Calculated properties

[r²SCAN] La2Ni2SnSiAs2 (No. 99): average volume per atom = 21.7 Å³/atom
[r²SCAN] C6H6BFO2 (No. 14), (010) in-plane biaxial strain of +1%: conduction-band effective mass = 3.04 m0
[PBEsol] AlBSb2 (No. 160), biaxially strained by +2.25% in the (10-10) plane, cell otherwise fixed: density of electronic states g(E) within roughly 0.2 eV on either side of the Fermi level = 0.050 states/eV per atom, total energy per atom referenced to zero strain = 12.29 meV per atom, average of the two in-plane principal stresses (tension taken as positive) = 3.577 GPa
[PBEsol] PuCo3 (No. 166), (0001) in-plane biaxial strain of +1.5% (remark: doubtful): lattice parameter a = 4.881 angstrom, c-axis length = 23.66 angstrom, crystallographic density D_x = 12.88 g cm⁻³, mean nearest-neighbor separation = 2.505 angstrom, smallest first-neighbour distance of plutonium = 2.805 angstrom, distance from plutonium to the furthest atom in its first coordination sphere = 3.325 angstrom [measured: unstrained PuCo3 (PuNi3 type, R-3m): a = 5.003, c = 24.42 Å]
[SevenNet-l3i5 (machine-learned potential)] MnIr7 (I4/mmm): ΔH_f = -0.09 eV per atom
[MACE-MPA-0 (machine-learned potential)] In4AlN4As (No. 119): B_0 = 101 GPa
[PET-OMat-S (machine-learned potential)] Ag3BiSe4 (No. 31): lowest zone-center optical phonon frequency (negative if imaginary) = 24.31 cm-1
[SCAN+rVV10] Y2AuZn (Fm-3m): density of electronic states g(E) within roughly 0.2 eV on either side of the Fermi level = 0.575 states/eV per atom, average Fermi velocity = 5.189 10⁵ m/s
[PET-OMAD-S (machine-learned potential)] Ba2Pt3CuSn4 (No. 115), +1.5% [001] uniaxial strain: total energy per atom referenced to zero strain = 0.923 meV per atom, axial stress under uniaxial loading (tensile positive) = 0.804 GPa
[HSE06] NaNbO3 (No. 99), applied [001]–[110] shear of +5.4%: theoretical smallest direct gap = 4.475 eV, total energy per atom referenced to zero strain = 5.702 meV per atom, τ = 3.132 GPa [measured: unstrained NaNbO3 (Pbcm): smallest direct gap 4.45 eV (295 K, spectroscopic ellipsometry)]
[MACE-MPA-0 (machine-learned potential)] In2PbFeCl6 (No. 148), -2.4% [11-20] uniaxial strain: total energy per atom referenced to zero strain = 0.853 meV per atom, axial stress under uniaxial loading (tensile positive) = -0.363 GPa
[r²SCAN] WIr2Co (I4/mmm): ΔH_f = -0.24 eV per atom